DFT results

[r²SCAN] MgBeO2 in Pna21: maximum phonon frequency = 957 cm⁻¹, highest zone-center longitudinal optical phonon frequency = 957 cm⁻¹, mean phonon frequency = 501 cm⁻¹, Debye temperature θD from the average phonon frequency = 961 K, maximum phonon gap width Δω_max = 0 cm⁻¹, zero-point vibrational energy (ZPVE) = 93.2 meV/atom
[r²SCAN] B33 HfNi in Cmcm: maximum phonon frequency = 241 cm⁻¹, mean phonon frequency = 145 cm⁻¹, Debye temperature θD from the average phonon frequency = 279 K, maximum phonon gap width Δω_max = 7 cm⁻¹, zero-point vibrational energy (ZPVE) = 27.0 meV/atom, cV(298 K) = 0.201 J/(g K)
[r2SCAN+U] TiNbO4 in C2/m: maximum phonon frequency = 926 cm⁻¹, highest zone-center longitudinal optical phonon frequency = 926 cm⁻¹, mean phonon frequency = 372 cm⁻¹, Debye temperature θD from the average phonon frequency = 713 K, maximum phonon gap width Δω_max = 0 cm⁻¹, zero-point vibrational energy (ZPVE) = 69.2 meV/atom
[r²SCAN] Tl2TcF6 in P-3m1: maximum phonon frequency = 601 cm⁻¹, highest zone-center longitudinal optical phonon frequency = 601 cm⁻¹, mean phonon frequency = 218 cm⁻¹, Debye temperature θD from the average phonon frequency = 418 K, maximum phonon gap width Δω_max = 221 cm⁻¹, zero-point vibrational energy (ZPVE) = 40.5 meV/atom
[r²SCAN] YSnF7 in P21: maximum phonon frequency = 654 cm⁻¹, highest zone-center longitudinal optical phonon frequency = 646 cm⁻¹
[r²SCAN] KCu2VS4 in Ama2: maximum phonon frequency = 497 cm⁻¹, highest zone-center longitudinal optical phonon frequency = 497 cm⁻¹, mean phonon frequency = 214 cm⁻¹, Debye temperature θD from the average phonon frequency = 410 K, maximum phonon gap width Δω_max = 84 cm⁻¹, zero-point vibrational energy (ZPVE) = 39.8 meV/atom
[r²SCAN] La4Pb3 in I-43d (remark: may be too low, without LO-TO splitting): maximum phonon frequency = 120 cm⁻¹
[r²SCAN] Ge(TeO3)2 in P21/c: maximum phonon frequency = 800 cm⁻¹, highest zone-center longitudinal optical phonon frequency = 798 cm⁻¹, mean phonon frequency = 383 cm⁻¹, Debye temperature θD from the average phonon frequency = 734 K, maximum phonon gap width Δω_max = 52 cm⁻¹, zero-point vibrational energy (ZPVE) = 71.1 meV/atom
[r2SCAN+U] K3Ni(CO3)(PO4) in Pmmn: maximum phonon frequency = 1587 cm⁻¹, highest zone-center longitudinal optical phonon frequency = 1584 cm⁻¹
[r²SCAN] Ti2Pd2InSb in I-42d: maximum phonon frequency = 247 cm⁻¹, mean phonon frequency = 167 cm⁻¹, Debye temperature θD from the average phonon frequency = 320 K, maximum phonon gap width Δω_max = 22 cm⁻¹, zero-point vibrational energy (ZPVE) = 31.0 meV/atom, cV(298 K) = 0.259 J/(g K)
[r²SCAN] LuBiO4 in C2/c: maximum phonon frequency = 663 cm⁻¹, mean phonon frequency = 321 cm⁻¹, Debye temperature θD from the average phonon frequency = 616 K, maximum phonon gap width Δω_max = 0 cm⁻¹, zero-point vibrational energy (ZPVE) = 59.7 meV/atom, cV(298 K) = 0.266 J/(g K)
[r2SCAN+rVV10] NiMnTeS in R3m: maximum phonon frequency = 343 cm⁻¹, mean phonon frequency = 175 cm⁻¹, Debye temperature θD from the average phonon frequency = 336 K, maximum phonon gap width Δω_max = 56 cm⁻¹, zero-point vibrational energy (ZPVE) = 32.6 meV/atom, cV(298 K) = 0.340 J/(g K)
[r2SCAN+rVV10] Ba2ZnGeO in P21/m: maximum phonon frequency = 446 cm⁻¹, highest zone-center longitudinal optical phonon frequency = 446 cm⁻¹, mean phonon frequency = 140 cm⁻¹, Debye temperature θD from the average phonon frequency = 268 K, maximum phonon gap width Δω_max = 122 cm⁻¹, zero-point vibrational energy (ZPVE) = 26.0 meV/atom
[r²SCAN] SrSnGeO5 in C2/c: maximum phonon frequency = 844 cm⁻¹, highest zone-center longitudinal optical phonon frequency = 840 cm⁻¹, mean phonon frequency = 363 cm⁻¹, Debye temperature θD from the average phonon frequency = 697 K, maximum phonon gap width Δω_max = 110 cm⁻¹, zero-point vibrational energy (ZPVE) = 67.6 meV/atom
[r2SCAN+U] NiIn2SnO6 in R3: maximum phonon frequency = 655 cm⁻¹, highest zone-center longitudinal optical phonon frequency = 647 cm⁻¹, mean phonon frequency = 343 cm⁻¹, Debye temperature θD from the average phonon frequency = 657 K, maximum phonon gap width Δω_max = 16 cm⁻¹, zero-point vibrational energy (ZPVE) = 63.7 meV/atom
[r2SCAN+rVV10] HfTi2S6 in P-31m: maximum phonon frequency = 382 cm⁻¹, highest zone-center longitudinal optical phonon frequency = 377 cm⁻¹, mean phonon frequency = 227 cm⁻¹, Debye temperature θD from the average phonon frequency = 436 K, maximum phonon gap width Δω_max = 0 cm⁻¹, zero-point vibrational energy (ZPVE) = 42.2 meV/atom
[r²SCAN] Fe3Al2Si3 in P-1: maximum phonon frequency = 601 cm⁻¹, mean phonon frequency = 313 cm⁻¹, Debye temperature θD from the average phonon frequency = 600 K, maximum phonon gap width Δω_max = 0 cm⁻¹, zero-point vibrational energy (ZPVE) = 58.1 meV/atom, cV(298 K) = 0.535 J/(g K); vs expt.: Debye temperature 640 K (polycrystal, 98% dense, from elastic constants, from ultrasonic sound velocities)
[r²SCAN] BaPd(PO4)2 in R-3: maximum phonon frequency = 1122 cm⁻¹, highest zone-center longitudinal optical phonon frequency = 1122 cm⁻¹, mean phonon frequency = 471 cm⁻¹, Debye temperature θD from the average phonon frequency = 903 K, maximum phonon gap width Δω_max = 266 cm⁻¹, zero-point vibrational energy (ZPVE) = 87.6 meV/atom
[r2SCAN+U] FePtSbO6 in P-31c: maximum phonon frequency = 695 cm⁻¹, mean phonon frequency = 398 cm⁻¹, Debye temperature θD from the average phonon frequency = 763 K, maximum phonon gap width Δω_max = 80 cm⁻¹, zero-point vibrational energy (ZPVE) = 74.0 meV/atom, cV(298 K) = 0.347 J/(g K)
[r²SCAN] Co8Ir in I4/mmm: maximum phonon frequency = 288 cm⁻¹, mean phonon frequency = 195 cm⁻¹, Debye temperature θD from the average phonon frequency = 374 K, maximum phonon gap width Δω_max = 0 cm⁻¹, zero-point vibrational energy (ZPVE) = 36.3 meV/atom, cV(298 K) = 0.313 J/(g K)
[r2SCAN+rVV10] CsBrF in I4/mmm: maximum phonon frequency = 304 cm⁻¹, highest zone-center longitudinal optical phonon frequency = 287 cm⁻¹, mean phonon frequency = 115 cm⁻¹, Debye temperature θD from the average phonon frequency = 221 K, maximum phonon gap width Δω_max = 26 cm⁻¹, zero-point vibrational energy (ZPVE) = 21.5 meV/atom
[r2SCAN+rVV10] C10H16O4S2 in P-1: maximum phonon frequency = 3133 cm⁻¹, highest zone-center longitudinal optical phonon frequency = 3133 cm⁻¹, mean phonon frequency = 1185 cm⁻¹, Debye temperature θD from the average phonon frequency = 2273 K, maximum phonon gap width Δω_max = 1266 cm⁻¹, zero-point vibrational energy (ZPVE) = 220.3 meV/atom
[r2SCAN+U] Sr2GdMoO6 in P21/c: maximum phonon frequency = 769 cm⁻¹, mean phonon frequency = 290 cm⁻¹, Debye temperature θD from the average phonon frequency = 556 K, maximum phonon gap width Δω_max = 103 cm⁻¹, zero-point vibrational energy (ZPVE) = 53.9 meV/atom, cV(298 K) = 0.394 J/(g K)
[r²SCAN] Ca(OH)Cl in P63mc: maximum phonon frequency = 3754 cm⁻¹, highest zone-center longitudinal optical phonon frequency = 3754 cm⁻¹, mean phonon frequency = 588 cm⁻¹, Debye temperature θD from the average phonon frequency = 1127 K, maximum phonon gap width Δω_max = 3007 cm⁻¹, zero-point vibrational energy (ZPVE) = 109.3 meV/atom